First-principles data

r²SCAN+rVV10 gives Ba2CdP2 (Cmc21) a ρ of 4.93 g/cm3, an energy relative to the most stable decomposition products of -48 meV per atom and a cohesive energy of 3.66 eV/atom.

r²SCAN predicts that intermetallic ZrPtBe (P6̄2m, No. 189) has a ρ of 10.96 g/cm3, an energy relative to the most stable decomposition products of -10 meV per atom, a cohesive energy of 5.96 eV/atom and an electronic density of states at the Fermi level N(EF) of 0.36 per eV per atom.

r²SCAN+rVV10 gives Rb₂PuCl₆ (rubidium plutonium chloride) (P6₃mc, No. 186) a ρ of 3.91 g/cm3, an energy relative to the most stable decomposition products of -69 meV per atom and a cohesive energy of 3.76 eV/atom.

As measured, AlN (P63mc) has a density of 3.26 g/cm³ (hexagonal, theoretical) and a cohesive energy of 5.85 eV per atom (with the zero-point energy taken out). r²SCAN predicts that wurtzite AlN (P63mc) has a ρ of 3.27 g/cm3, an energy relative to the most stable decomposition products of -1623 meV per atom and a cohesive energy of 5.82 eV/atom.

r²SCAN+U+rVV10 predicts that LiMn₂Cl₄ (lithium manganese chloride) (P3̄m1, No. 164) has a ρ of 2.81 g/cm3 and an energy relative to the most stable decomposition products of 102 meV per atom.

r²SCAN predicts that intermetallic Y₅Co₂Zn₄ (P2/m, No. 10) has a ρ of 5.89 g/cm3, an energy relative to the most stable decomposition products of 61 meV per atom, a cohesive energy of 3.51 eV/atom and an electronic density of states at the Fermi level N(EF) of 0.57 per eV per atom.

r²SCAN predicts that Lu₂O₂Te (P3̄m1, No. 164) has a ρ of 9.49 g/cm3, an energy relative to the most stable decomposition products of 89 meV per atom and a cohesive energy of 6.40 eV/atom.

r²SCAN+U predicts that Cs2KNiF6 (I4/mmm) has a ρ of 4.46 g/cm3 and an energy relative to the most stable decomposition products of -26 meV per atom.

GGA-PBE gives AmB6 (Pm-3m) a ρ of 7.24 g/cm3, a cohesive energy of 6.08 eV/atom and an electronic density of states at the Fermi level N(EF) of 0.37 per eV per atom.

r²SCAN+rVV10 predicts that RbCrI₃ (rubidium chromium iodide) (P1̄, No. 2) has a ρ of 4.31 g/cm3 and a cohesive energy of 2.80 eV/atom.

r²SCAN+rVV10 gives RbIn(CO₃)₂ (R3̄m, No. 166) a ρ of 3.98 g/cm3 and a cohesive energy of 5.34 eV/atom.

r²SCAN+U gives HgMn₂O₄ (mercury manganese oxide) (I4₁/a, No. 88) a ρ of 7.23 g/cm3.

r²SCAN predicts that intermetallic Fe₂CoPt (P4/mmm, No. 123) has a ρ of 11.76 g/cm3, an energy relative to the most stable decomposition products of 76 meV per atom, a cohesive energy of 5.14 eV/atom and an electronic density of states at the Fermi level N(EF) of 0.68 per eV per atom.

r²SCAN+U predicts that cubic perovskite caesium manganese fluoride has a ρ of 5.00 g/cm3 and an energy relative to the most stable decomposition products of -20 meV per atom.

r²SCAN+U predicts that Co₂Sc₃F₁₅ (cobalt scandium fluoride) (P2/m, No. 10) has a ρ of 2.80 g/cm3 and an energy relative to the most stable decomposition products of 24 meV per atom.

r²SCAN gives MgNiP (magnesium nickel phosphide) (P6₃/mmc, No. 194) a ρ of 4.25 g/cm3, an energy relative to the most stable decomposition products of 73 meV per atom, a cohesive energy of 3.85 eV/atom and an electronic density of states at the Fermi level N(EF) of 0.50 per eV per atom.